DFT results

## C<sub>20</sub>H<sub>14</sub>S<sub>2</sub> [P2<sub>1</sub>/c, monoclinic], under an applied pressure of 3 GPa
HSE06+D3 results
computed bandgap: 1.48 eV

## HfTaSeTe<sub>3</sub> [Pm, monoclinic], biaxial ε<sub>∥</sub> = +2%, (001) plane
HSE06 results
computed bandgap: 0.00 eV

## BaSrLaNbO6 [Cm]
HSE06 results
computed bandgap: 4.79 eV

## Ag<sub>2</sub>ZnSiSeTe<sub>3</sub> [Cm, monoclinic]
TASK results
computed bandgap: 1.09 eV

## Mn<sub>3</sub>Fe<sub>3</sub>Pt<sub>2</sub>Ni<sub>4</sub> [P2/m, monoclinic]
OFR2 results
computed bandgap: 0.00 eV

## Hg<sub>3</sub>ZnS<sub>2</sub>Se<sub>2</sub> [Cmm2, orthorhombic], uniaxial strain ε = -3% along [100]
r2SCANh results
computed bandgap: 0.53 eV

## SrCa<sub>3</sub>Cu<sub>4</sub> [P3m1, trigonal], uniaxial strain ε = -2% along [1-100]
HSE06 results
computed bandgap: 0.00 eV

## Sn<sub>2</sub>ZrS<sub>4</sub>Te<sub>2</sub> [P-3m1, trigonal], under an applied pressure of 4 GPa
OFR2 results
computed bandgap: 0.00 eV

## Mg<sub>3</sub>HfTi<sub>2</sub>Ag<sub>6</sub> [Cmmm, orthorhombic], +2% uniaxial deformation along [100], cell otherwise fixed
HSE06 results
computed bandgap: 0.00 eV

## SnH<sub>3</sub>BrClF [Pnma, orthorhombic]
HSE06+D3(BJ) results
computed bandgap: 4.15 eV

## Zr2Ta3Cr [R-3m]
PBEsol results
computed bandgap: 0.00 eV

## Be5Fe [F-43m]
LDA results
computed bandgap: 0.00 eV

## Ca<sub>4</sub>ZnCu<sub>5</sub>In<sub>2</sub> [Amm2, orthorhombic]
HSE06 results
computed bandgap: 0.00 eV

## La3Cu3Bi4 [I-43d], -1% uniaxial strain along [110]
HSE06 results
computed bandgap: 0.51 eV

## SiSn [P-3m1, trigonal], uniaxial strain ε = +2% along [11-20]
HSE06 results
remark: doubtful
computed bandgap: 0.68 eV

## In3AlP4 [R-3m], at 6 GPa
HSE06 results
computed bandgap: 0.00 eV
observed: In3AlP4 (alloy, P63mc): band gap = 2.05 eV (nanostructure, 300 K, cathodoluminescence)